First-principles data

MgZnAsF (P3m1), at 2 GPa / PBEsol / volume strain εV: -4.075 %
WMoTe4, sheet, +0.8% biaxial strain in its plane / GLLB-SC / harmonic average of the effective mass of holes over crystal directions: 0.477 m₀
Co₂AlO₄ (Fd-3m) / PBEsol / mass density: 5.119 g/cm3 / mean nearest-neighbour (NN) spacing: 1.853 Å / lattice parameter a: 8.153 Å / average distance from the Co site to its 6 nearest neighbors: 2.028 Å
magnesium aluminum oxide (Imma), (010) in-plane biaxial strain of +2.4%, no out-of-plane cell relaxation / PET-OMat-S (machine-learned potential) / strain energy per atom: 15.76 meV/atom / mean in-plane normal stress in the tension-positive convention: 10.37 GPa
Y₃Si₂Cl (P-3m1) / LDA / density of states within about 0.2 eV of the Fermi energy: 0.340 states/eV per atom
fct CoPt / LAK / formation energy from the elements: -0.23 eV per atom
elemental silicon (Ia-3), biaxial ε∥ = +1.5%, (001) plane / SCC-DFTB (tight binding) (remark: without LO-TO splitting) / ω_max(Γ): 460 cm^-1; vs experiment: unstrained Si (diamond, Fd-3m): highest zone-centre phonon 521 cm⁻¹ (Raman scattering)
yttrium trialuminide (Fm-3m) / rev-vdW-DF2 (remark: doubtful) / ⟨vF⟩: 7.515 10⁵ m/s
InSbSeTe₂, two-dimensional structure / PBEsol (remark: doubtful) / electron affinity (EA): 4.32 eV
ordered Ta₀.₅Nb₀.₅C (P-3m1), keeping the TaMoC₂ lattice / r²SCAN / computed E_gap: 0.00 eV
Cs₄BiVCl₁₂ (P-3m1) / r²SCAN (remark: doubtful: it includes the strain energy of another functional's geometry) / formation energy from the elements: -1.71 eV per atom
distrontium nitride (R-3m) / PET-MAD-S 1.6 (machine-learned potential) / cell volume per atom: 29.3 Å3/atom
AsVSe4, sheet, on the lattice of AsNbSe4 / PBEsol (remark: doubtful) / work function Φ: 5.27 eV
CdSnSSe (P4/mmm) / MACE-MPA-0 (machine-learned potential) / lowest zone-centre optic mode frequency (negative when imaginary): -50.93 cm^-1
B₂NP (P-4m2) / LDA / formation energy from the elements: -0.48 eV per atom
ScAlN2 (P-4m2) / PW91 / computed E_gap: 2.17 eV
half-Heusler TaFeSb, biaxial ε∥ = +1%, (001) plane / GW (G₀W₀@PBE) / computed Eg^dir: 1.008 eV
HfWO₅ (I4mm) / PBE / lowest zone-centre optic mode frequency (negative when imaginary): -164.9 cm^-1
Co₆TiSiGe₅ (P6mm) / LDA / cell volume per atom: 12.0 Å3/atom
lanthanum orthoferrite (Pm-3m) / PBE / formation energy from the elements: -2.38 eV per atom; vs experiment: LaFeO3 (Pnma): formation enthalpy -1351 kJ/mol (compiled experimental thermochemistry)
Mg2ZrTiS6 (R3) / HSE06 / computed Eg^dir: 2.314 eV
vanadia (Pbam), under 10 GPa pressure / PBEsol / cell volume per atom: 10.3 Å3/atom; vs experiment: V2O5 (Pmmn) at ambient pressure: volume 12.65 Å³/atom (diffraction)
HfPtS₄ (P2/m) / PET-MAD-S 1.6+D3(BJ) (machine-learned potential) / formation energy from the elements: -1.12 eV per atom
Sc₂InAlO₆ (R3), R3 chemical order, 54% hetero-pairs / LDA / mass density: 5.044 g/cm3 / mean nearest-neighbour (NN) spacing: 1.970 Å / lattice parameter a: 5.197 Å / cell parameter along the c axis: 27.67 Å